First-principles data

ordered Cs1.5Rb0.5Se in P-4m2 by SevenNet-l3i5 (machine-learned potential) => volume 49.9 Å³/atom
Fr2NiH4 in I4/mmm by r2SCAN+rVV10 => volume 23.4 Å³/atom
SrCu2GeTe4 in I-42m by r²SCAN (remark: doubtful: it relaxed to a cell whose proportions differ from the given one's by over 8%) => volume 30.2 Å³/atom
Ga5AlP2As4 in Pmm2 by GFN1-xTB (tight binding) => volume 23.1 Å³/atom
SrAuAs in P63/mmc by r²SCAN => volume 24.8 Å³/atom
AgLi2IrH6 in P-3m1, ε_biax = +0.5% in the (0001) plane by AM05 => volume 10.6 Å³/atom
SnC2O4 in C2/c by rev-vdW-DF2 => volume 13.5 Å³/atom
VCo3 in P63/mmc, ε_biax = -1% in the (10-10) plane by MEAM (force field) => volume 11.1 Å³/atom; vs expt.: unstrained VCo3 (P6/mmm): volume 11.21 Å³/atom (diffraction)
GeSiCSn in I212121 by PET-MAD-S 1.6 (machine-learned potential) => volume 17.9 Å³/atom
TaZnPd6 in P-6m2 by PET-OMat-S (machine-learned potential) => volume 15.3 Å³/atom
Ir7Pb in Fm-3m by LDA => volume 14.8 Å³/atom
ZrNbNi2Ge2 in Pmn21 by r²SCAN => volume 14.8 Å³/atom
C6H2Cl2O4 in P21/c by HSE06+D3(BJ) => volume 12.5 Å³/atom; vs expt.: volume 12.31 Å³/atom (100 K, diffraction)
ZrSeTe in P3m1 by r2SCAN+rVV10 => volume 28.3 Å³/atom
Hg3ZnS4 in Amm2 by Stillinger-Weber (force field) => volume 23.7 Å³/atom
MoO3-II in P21/m, -0.5% biaxial strain in the (001) plane by r2SCAN+rVV10 => volume 12.3 Å³/atom; vs expt.: unstrained MoO3 (Pnma): volume 12.68 Å³/atom (293 K, diffraction)